DFT results

| crystal | symmetry | case | functional | remark | calculated bandgap [eV] | measured |
|---|---|---|---|---|---|---|
| ordered Hf₀.₅Zr₀.₅S₂ | P3̄m1, trigonal | periodic 1/1 multilayer | GW (G₀W₀@PBE) | doubtful: differences from other cells or methods may come from unequal k-meshes, smearings or other settings | 1.55 | - |
| CuAu-ordered GaAlAs2 | P-4m2 | - | GLLB-SC | - | 1.82 | - |
| PbCl₂ (lead chloride) | - | 2D slab, parallel-stacked bilayer, Cl on top of Cl | rev-vdW-DF2 | - | 3.00 | - |
| alpha-MoSi₂ | I4/mmm, tetragonal | - | PBE | - | 0.00 | - |
| WSSe | - | sheet | rSCAN | - | 1.93 | - |
| ScInAlN₃ (scandium indium aluminum nitride) | Cm, monoclinic | - | PBEsol0 | - | 3.54 | - |
| ordered CdS₀.₅Te₀.₅ | P3m1, trigonal | - | PBEsol | - | 0.00 | - |
| KLiTe (potassium lithium telluride) | P4/nmm, tetragonal | - | LDA | - | 2.38 | - |
| A15 Nb₃Ga | - | - | PBEsol | - | 0.00 | band gap = 0 eV (a metal, no gap) |
| Sn₂Ge₂SSe₃ | Pm, monoclinic | periodic 2/2 multilayer | GW (G₀W₀@PBE) | - | 0.75 | - |
| Ta₂W₂GeSi₇ | Imm2, orthorhombic | periodic 1/1 multilayer | PBE | - | 0.00 | - |
| diamond cubic Si | Fd3̄m, cubic | - | GFN1-xTB (tight binding) | - | 0.59 | band gap = 1.17 eV (indirect) |
| WMoS₂Te₂ | P3m1, trigonal | - | HSE06 | - | 0.75 | - |
| InGaAsP | P4̄m2, tetragonal | periodic 4/4 multilayer | PBEsol | doubtful: the gap is so narrow that the bands may be crossed or inverted | 0.12 | - |
| rock-salt BaTe | Fm-3m | - | GW (G₀W₀@PBEsol) | - | 2.44 | - |
| B2 CuPd | Pm3̄m, cubic | periodic 1/1 multilayer | r2SCAN | - | 0.00 | CuPd (Pm-3m): band gap = 0 eV (metallic, no gap) |